Calculated properties

[r²SCAN+rVV10] GeIr2Se3 (P2_1, No. 4): volume = 17.8 Å³ per atom
[r²SCAN+rVV10] Be3ZnI4Br4 (C2, No. 5): volume = 31.7 Å³ per atom
[r2SCAN meta-GGA] calcium iron arsenide Ca3FeAs3 (Pnma, No. 62): volume = 24.1 Å³ per atom
[HSE06 hybrid DFT] thallium lead tantalum oxide TlPb2Ta3O10 (P4/mmm, No. 123): volume = 14.9 Å³ per atom
[r2SCAN meta-GGA] lead platinum oxide PbPtO3 (Cmcm, No. 63): volume = 13.1 Å³ per atom
[r2SCAN meta-GGA] CaCoO3 (Imma): volume = 10.3 Å³ per atom
[r2SCAN meta-GGA] sodium copper tantalum sulfide Na2CuTaS4 (I-42m, No. 121): volume = 20.2 Å³ per atom
[r²SCAN+rVV10] bismuth oxide Bi4O7 (P2_12_12_1, No. 19): volume = 15.2 Å³ per atom [measured: Bi4O7 (P-1): volume = 15.47 Å³/atom (diffraction)]
[r²SCAN+rVV10] Li-Ba-Bi compound LiBa2Bi3 (P4/nmm, No. 129): volume = 34.5 Å³ per atom
[r2SCAN meta-GGA] Yb-Ni-Al compound YbNiAl4 (Cmcm, No. 63): volume = 16.8 Å³ per atom
[r²SCAN+rVV10] Au-Cd compound Au3Cd5 (I4/mcm, No. 140): volume = 19.4 Å³ per atom [measured: volume = 19.25 Å³/atom (diffraction)]
[r2SCAN meta-GGA] CsTa(PO4)2 (C2/m): volume = 16.9 Å³ per atom